Calculated properties

Sr3Ga3Ge2SbO14 [P321] (+3% biaxial strain in the (0001) plane, other dimensions held) was studied in r2SCAN+D3(BJ) (remark: without LO-TO splitting), where its highest optical phonon frequency at Γ equals 806 cm⁻¹.
In the lab, ZnTe (zinc blende, F-43m) shows a highest zone-centre phonon of 177 cm⁻¹ (single crystal, 300 K, off-resonance Raman). zinc telluride (ZnTe) [P4_2/mnm, no. 136] was studied in PBEsol (remark: without LO-TO splitting), where its highest optical phonon frequency at Γ equals 198 cm⁻¹.